## orthorhombic NiHfTe₂ [Cmce]
r²SCAN+rVV10 results
volume: 24.4 Å³/atom

## orthorhombic Ce₃O₃S₂ [Pnma]
r2SCAN results
volume: 18.5 Å³/atom

## trigonal Ca₃Co₂H₁₂ [P-3m1]
r2SCAN results
volume: 9.1 Å³/atom

## monoclinic C₁₀H₁₀CoN₄O₄ [P2₁/c]
r²SCAN+rVV10 results
volume: 8.4 Å³/atom

## monoclinic RhPt₄In [C2/m]
r2SCAN results
volume: 15.7 Å³/atom

## monoclinic NaLiTeSe₃ [P2₁/m]
r²SCAN+rVV10 results
volume: 24.9 Å³/atom

## CaNiO3 [I4/mcm]
r²SCAN+U results
volume: 10.4 Å³/atom

## orthorhombic Y₃Co₂ [Pnnm]
r2SCAN results
volume: 23.2 Å³/atom
experiment: volume 22.86 Å³/atom (diffraction)

## orthorhombic LiSrLa₃MnO₈ [Amm2]
r²SCAN+U results
volume: 13.1 Å³/atom

## Zr3Si [P42/n]
r2SCAN results
volume: 20.7 Å³/atom

## rhombohedral Ti₄Ni₃Rh [R-3m]
r2SCAN results
volume: 13.7 Å³/atom

## monoclinic Rb₃Y₂AcSe₆ [C2/m]
r²SCAN+rVV10 results
volume: 32.1 Å³/atom

## trigonal RbCaRuCl₆ [P312]
r²SCAN+rVV10 results
volume: 30.1 Å³/atom

## monoclinic Sr₆RhAu₂ [P2₁/c]
r2SCAN results
volume: 37.0 Å³/atom

## monoclinic CsRbHfTe₃ [C2/c]
r²SCAN+rVV10 results
volume: 41.9 Å³/atom

## KBS4O14 [Cc]
r2SCAN results
volume: 14.6 Å³/atom

## trigonal CePdI₆ [P-31m]
r²SCAN+rVV10 results
volume: 39.2 Å³/atom

## C16H18Cl2N2OZn [P-1]
r²SCAN+rVV10 results
volume: 10.3 Å³/atom
experiment: volume 11.18 Å³/atom (293 K, diffraction)

## tetragonal InSe [I4/mcm]
r²SCAN+rVV10 results
volume: 27.3 Å³/atom

## orthorhombic MnUO₄ [Cmmm]
r²SCAN+U results
volume: 13.1 Å³/atom
experiment: MnUO4 (Imma): volume 13.06 Å³/atom (diffraction)

## monoclinic Sr₃PtAg₃ [C2/m]
r2SCAN results
volume: 28.6 Å³/atom

## hexagonal Hf₄C₂SbP [P-6m2]
r2SCAN results
volume: 16.2 Å³/atom

## trigonal Y₂HgI₆ [P-31m]
r²SCAN+rVV10 results
volume: 47.7 Å³/atom

## rhombohedral TlYBi₂O₆ [R3]
r2SCAN results
volume: 15.7 Å³/atom